| Crystal | Space group | System | Method | Remark | Result | expt. |
|---|---|---|---|---|---|---|
| ordered Nb0.25Ta0.75 | No. 65 | - | SevenNet-l3i5 (machine-learned potential) | - | lowest zone-centre optic mode frequency (negative when imaginary) 53.03 cm^-1 | - |
| MgGeO2 | P4mm | - | LDA | doubtful: it includes the strain energy of another functional's geometry | E_form -1.99 eV/atom | - |
| In2GaSb3 | Imm2 | - | PBEsol | - | E_form -0.08 eV/atom | - |
| Hf2GeSiO8 | No. 119 | - | HSEsol | - | calculated Eg^dir 6.722 eV | - |
| boron nitride | - | free-standing 2D crystal | PBEsol | - | average two-dimensional elastic modulus E2D 276.8 N/m | - |
| Pt2MnGa | No. 225 | - | PBEsol | doubtful: the cell is unstable against strain in DFT | C11 152.9 GPa; C12 223.9 GPa; C44 81.40 GPa | - |
| CaCd2As2 | P-3m1 | - | GW (G₀W₀@PBE) | - | calculated Eg^dir 0.607 eV | - |
| Zn3AlPAs2 | No. 187 | - | PET-OMAD-S (machine-learned potential) | - | E_form -0.03 eV/atom | - |
| PdTeSe | No. 156 | - | r2SCAN | - | mean density of states in a window of roughly ±0.2 eV centred on EF 0.424 states/eV per atom; mean carrier speed at the Fermi energy 6.337 10⁵ m/s | - |
| BAl3As4 | P-43m | - | PBEsol | - | E_form -0.20 eV/atom | - |
| HfMoS4 | No. 187 | -0.5% biaxial strain in the (0001) plane | PBE+D3(BJ) | - | relative change in the (0001) interplanar spacing 0.141 % | - |
| InGaSe2 | R3m | - | PBEsol+D3 | - | lowest zone-centre optic mode frequency (negative when imaginary) 48.26 cm^-1 | - |
| HfZrNb2O8 | No. 115 | +1.5% biaxial strain in the (001) plane | WC | doubtful | mean density of states in a window of roughly ±0.4 eV centred on EF 0.504 states/eV per atom | - |
| Sr2CaMoO6 | Fm-3m | on the lattice of Ba2CaMoO6 | LDA | - | C11 238.6 GPa; C12 45.09 GPa; C44 -3.00 GPa | - |
| lanthanum hexaboride | No. 221 | - | MS2 | - | volume 10.1 Å3/atom | volume = 10.26 Å³/atom (diffraction) |
| InGa3C3 | No. 187 | - | PBEsol | - | mean density of states in a window of roughly ±0.2 eV centred on EF 0.290 states/eV per atom | - |